Simulation summary

## MoReSn2S8 in P3m1, +1.2% uniaxial strain along [11-20]
PBE+D3(BJ) results
N(E) within ~0.4 eV of EF: 0.220 states/eV per atom
energy relative to the unstrained structure: 1.042 meV/atom
uniaxial tensile stress (negative in compression): 1.539 GPa

## Pd4GeSi3 in Cmc21
AM05 results
N(E) within ~0.4 eV of EF: 0.271 states/eV per atom

## Pt-Ni compound Pt3Ni4 in C2/m, monoclinic, ferromagnetic order
r2SCAN results
N(E) within ~0.4 eV of EF: 0.995 states/eV per atom
spin polarization P close to the Fermi level: -60.74 %
highest spin magnetic moment among all atomic sites: 0.944 μ_B

## Fe2NiB (iron nickel boride) in I-4, tetragonal
PBEsol results
N(E) within ~0.4 eV of EF: 0.909 states/eV per atom
spin polarization P close to the Fermi level: -20.14 %
highest spin magnetic moment among all atomic sites: 1.858 μ_B

## NbRe3S4Te4 in R3m, rhombohedral
PBE results
N(E) within ~0.4 eV of EF: 0.390 states/eV per atom

## MnB2 in P6/mmm, -1.6% biaxial strain in the (0001) plane
r2SCAN results
N(E) within ~0.4 eV of EF: 0.149 states/eV per atom
highest spin magnetic moment among all atomic sites: 2.776 μ_B
experiment: unstrained MnB2 (P6/mmm): ordered moment 2.6 μB (powder, for Mn, neutron diffraction)

## La3RuAl2O9 (lanthanum ruthenium aluminum oxide) in P4/mmm, tetragonal
PBE results
N(E) within ~0.4 eV of EF: 0.167 states/eV per atom
spin polarization P close to the Fermi level: -25.34 %
highest spin magnetic moment among all atomic sites: 0.579 μ_B

## Au-Pd-In compound AuPd9In2 in Cmmm, orthorhombic, under 6 GPa
LDA results
remark: doubtful
N(E) within ~0.4 eV of EF: 0.796 states/eV per atom

## Rh6B2Sn5 in P-62m, +0.8% uniaxial strain along [11-20]
PBEsol results
N(E) within ~0.4 eV of EF: 0.308 states/eV per atom
energy relative to the unstrained structure: 0.580 meV/atom
uniaxial tensile stress (negative in compression): 1.581 GPa

## ZrTi3Si4 in Cc
PBE results
N(E) within ~0.4 eV of EF: 0.408 states/eV per atom

## MgCo6Ge6 (magnesium cobalt germanide) in P6/mmm, hexagonal, ε = +3.6% along [11-20], all other strain components zero
LDA results
N(E) within ~0.4 eV of EF: 0.656 states/eV per atom

## ordered Sn0.5Si0.5Ge4C in Cm, monoclinic, biaxially strained by +1.6% in the (010) plane
PBE+D3(BJ) results
N(E) within ~0.4 eV of EF: 0.107 states/eV per atom